rock salt AlN with Zn on 4.17% of the cation sites and V on 2.08% of the cation sites, stress-free, one quasi-random Al45Zn2VN48 cell / LDA (remark: not checked against measurements) / unit-cell edge length a: 4.026 Å
wurtzite-type ZnO with magnesium substituted on 66.7% of the cation sites, (0001) layer biaxially strained by +1%, one Mg32Zn16O48 quasirandom cell, no configurational averaging / PBEsol (remark: not checked against measurements) / unit-cell edge length a: 3.300 Å / unit-cell parameter c: 5.055 Å
polar o-phase (Pca21) Hf0.5Zr0.5O2 containing uncompensated O vacancies at a site concentration of 3.12%, (111) layer biaxially strained by 0%, one Hf16Zr16O62 quasirandom cell, no configurational averaging / PBEsol (remark: not checked against measurements) / unit-cell edge length a: 5.239 Å / lattice parameter b: 5.040 Å / unit-cell parameter c: 5.034 Å
polar orthorhombic (Pca21) Hf0.5Zr0.5O2 with Al on 6.25% of the cation sites and compensating vacancies on 1.56% of the O sites, stress-free, one quasi-random Hf15Zr15Al2O63 cell / PBEsol (remark: not checked against measurements) / unit-cell edge length a: 5.230 Å / lattice parameter b: 5.014 Å / unit-cell parameter c: 5.045 Å
scandium-doped HfO2 in the polar Pca2_1 phase, Sc on 6.25% of cation sites with compensating V_O on 1.56% of O sites, unstressed, disorder represented by a single Hf30Sc2O63 quasirandom cell / r2SCAN+rVV10 (remark: not checked against measurements) / unit-cell edge length a: 5.224 Å / lattice parameter b: 5.019 Å / unit-cell parameter c: 5.055 Å
RP Sr5Ti4O13, (001) film at +2% biaxial strain, space group Cmc21, the ideal Ruddlesden-Popper cell's axes a ≤ b / PBEsol (remark: not checked against measurements) / unit-cell edge length a: 3.964 Å / b: 3.964 Å / c-axis length: 35.280 Å / V_cell/Z: 277.12 Å^3 / mean interoctahedral B–X–B bond angle: 170.9 deg
rock-salt MgO with 4 Be for Mg in 16 formula units, one quasi-random cell, (111) film clamped to the lattice of NbN, space group P1, pseudocubic axes a ≤ b ≤ c / r2SCAN+rVV10 (remark: not checked against measurements; the rock-salt cell is probably only metastable; the rock-salt cell is far from its ideal form; for one orientation of the dopants) / unit-cell edge length a: 4.236 Å / b: 4.252 Å / c-axis length: 4.513 Å / V_cell/Z: 20.19 Å^3 / maximum deviation of the cell angles from 90°: 6.2 deg
polar o-ZrO2 co-doped on the cation sublattice with La (6.25%) and Ta (6.25%), (001) layer biaxially strained by +2%, one Zr28La2Ta2O64 quasirandom cell, no configurational averaging / r2SCAN+rVV10 (remark: not checked against measurements) / unit-cell edge length a: 5.396 Å / lattice parameter b: 5.199 Å / unit-cell parameter c: 5.057 Å
wurtzite AlN with La on 8.33% of the cation sites, (0001) film at +1% biaxial strain, one quasi-random Al44La4N48 cell / r2SCAN (remark: not checked against measurements) / unit-cell edge length a: 3.216 Å / unit-cell parameter c: 5.049 Å
perovskite (SrTiO3)_4 containing 3 substitutional Ba at Sr positions, lowest arrangement found, (001) film at +2% biaxial strain, space group Pmm2, pseudocubic axes a ≤ b / LDA (remark: not checked against measurements; for one orientation of the dopants) / unit-cell edge length a: 4.003 Å / b: 4.003 Å / c-axis length: 3.863 Å / V_cell/Z: 61.91 Å^3 / mean interoctahedral B–X–B bond angle: 172.1 deg
ZrTi2H4 (space group Fd-3m) / r2SCAN / lattice parameter along the a axis: 8.126 Å
h-BN-like GaN with 12.5% Hf and 4.17% compensating vacancies on the cation sublattice, constrained to be planar, unstressed, disorder represented by a single Ga40Hf6N48 quasirandom cell / r2SCAN+rVV10 (remark: not checked against measurements) / unit-cell edge length a: 3.352 Å / unit-cell parameter c: 4.692 Å
Y,Si-codoped polar orthorhombic (Pca2_1) ZrO2 with Y on 12.5% and Si on 6.25% of the cation sites and compensating vacancies on 3.12% of the O sites, unstressed, disorder represented by a single Zr26Y4Si2O62 quasirandom cell / PBEsol (remark: not checked against measurements) / unit-cell edge length a: 5.237 Å / lattice parameter b: 5.084 Å / unit-cell parameter c: 5.104 Å
zinc-blende-type GaN alloyed with Mg and Zr at cation fractions of 8.33% and 8.33%, respectively, unstressed, disorder represented by a single Ga40Mg4Zr4N48 quasirandom cell / r2SCAN (remark: not checked against measurements) / unit-cell edge length a: 4.557 Å
layered hexagonal AlN doped with 50 cat% Sc, held flat, film constrained in plane to the (0001) net of the wurtzite phase, equibiaxial strain +2%, alloy modeled by one Al24Sc24N48 SQS / r2SCAN+rVV10 (remark: not checked against measurements) / unit-cell edge length a: 3.452 Å / unit-cell parameter c: 4.387 Å
Mg-doped zincblende GaN (6.25% cation substitution) with charge-compensating vacancies on 2.08% of the N sites, unstressed, disorder represented by a single Ga45Mg3N47 quasirandom cell / r2SCAN+rVV10 (remark: not checked against measurements) / unit-cell edge length a: 4.511 Å
rock-salt ZrN (space group Fm-3m) / RPBE / lattice parameter along the a axis: 4.6188 Å [lab value: a = 4.585 Å (rocksalt, diffraction)]
ε1-Cu3Ge, in the setting with a < b / RPBE / lattice parameter along the a axis: 4.2787 Å / b: 5.3639 Å / c-axis length: 4.6488 Å [lab value: a = 4.2 Å (on the paper's own axes)]
polar orthorhombic (Pca21) Hf0.75Zr0.25O2 with uncompensated vacancies on 6.25% of the O sites, stress-free, one quasi-random Hf24Zr8O60 cell / r2SCAN (remark: not checked against measurements) / unit-cell edge length a: 5.247 Å / lattice parameter b: 5.040 Å / unit-cell parameter c: 5.040 Å
fcc Ba / PBEsol (remark: the lattice has imaginary phonons at 295 K in one or more functionals) / lattice parameter along the a axis: 6.161 Å
wurtzite-type ZnO with lithium substituted on 4.17% and boron on 4.17% of the cation sites, unstressed, disorder represented by a single Zn44Li2B2O48 quasirandom cell / LDA (remark: not checked against measurements) / unit-cell edge length a: 3.151 Å / unit-cell parameter c: 5.098 Å
orthorhombic LaRhIn2 (space group Cmcm), axes a < c < b / r2SCAN / lattice parameter along the a axis: 4.573 Å / b: 10.156 Å / c-axis length: 8.007 Å [lab value: a = 4.482 Å (polycrystal, X-ray diffraction, on the paper's own axes)]
wurtzite-type GaN with lutetium substituted on 25% of the cation sites, unstressed, disorder represented by a single Ga36Lu12N48 quasirandom cell / PBEsol (remark: not checked against measurements) / unit-cell edge length a: 3.314 Å / unit-cell parameter c: 5.249 Å
Ta2NiS5 (space group Cmcm), axes a < b < c / r2SCAN (remark: without dispersion, so weakly bound layers or chains may lie too far apart) / lattice parameter along the a axis: 3.430 Å / b: 12.761 Å / c-axis length: 15.166 Å [lab value: a = 3.415, b = 12.146, c = 15.097 Å (orthorhombic, earlier experimental structure determination, on the paper's own axes)]
magnesium and tantalum co-doped AlN, hexagonal BN-like polymorph with planarity enforced, 25% and 12.5% of cation sites respectively, film constrained in plane to the (0001) net of the wurtzite phase, equibiaxial strain +1%, alloy modeled by one Al30Mg12Ta6N48 SQS / LDA (remark: not checked against measurements) / unit-cell edge length a: 3.233 Å / unit-cell parameter c: 4.364 Å
polar orthorhombic (Pca21) HfO2 with Sc on 12.5% of the cation sites and compensating vacancies on 3.12% of the O sites, (111) film at 0% biaxial strain, one quasi-random Hf28Sc4O62 cell / PBEsol (remark: not checked against measurements) / unit-cell edge length a: 5.194 Å / lattice parameter b: 5.033 Å / unit-cell parameter c: 5.063 Å
wurtzite-type AlN with dysprosium substituted on 4.17% of the cation sites, unstressed, disorder represented by a single Al46Dy2N48 quasirandom cell / HSE06 (remark: not checked against measurements) / unit-cell edge length a: 3.134 Å / unit-cell parameter c: 5.001 Å
zinc-blende-type ZnO alloyed with Na and Ga at cation fractions of 25% and 25%, respectively, unstressed, disorder represented by a single Zn24Na12Ga12O48 quasirandom cell / r2SCAN+rVV10 (remark: not checked against measurements) / unit-cell edge length a: 4.621 Å
cell of 16 MgO formula units in the NaCl structure with 2 Be substituting for Mg, one quasi-random cell, (001) film clamped to the lattice of TiN, space group P1, pseudocubic axes a ≤ b / LDA (remark: not checked against measurements) / unit-cell edge length a: 4.171 Å / b: 4.179 Å / c-axis length: 4.114 Å / V_cell/Z: 17.93 Å^3 / maximum deviation of the cell angles from 90°: 0.6 deg
indium-doped ZrO2 in the polar Pca2_1 phase, In on 6.25% of cation sites with compensating V_O on 1.56% of O sites, (001) layer biaxially strained by +2%, one Zr30In2O63 quasirandom cell, no configurational averaging / r2SCAN+rVV10 (remark: not checked against measurements) / unit-cell edge length a: 5.375 Å / lattice parameter b: 5.170 Å / unit-cell parameter c: 5.041 Å
layered hexagonal GaN doped with 16.7 cat% B, held flat, unstressed, disorder represented by a single Ga40B8N48 quasirandom cell / PBEsol (remark: not checked against measurements) / unit-cell edge length a: 3.127 Å / unit-cell parameter c: 5.163 Å
orthorhombic SrPdTl2 (space group Cmcm), axes a < c < b / r2SCAN / lattice parameter along the a axis: 4.460 Å / b: 11.203 Å / c-axis length: 8.282 Å [lab value: a = 4.496, b = 11.008, c = 8.148 Å (273 K, diffraction, on the paper's own axes)]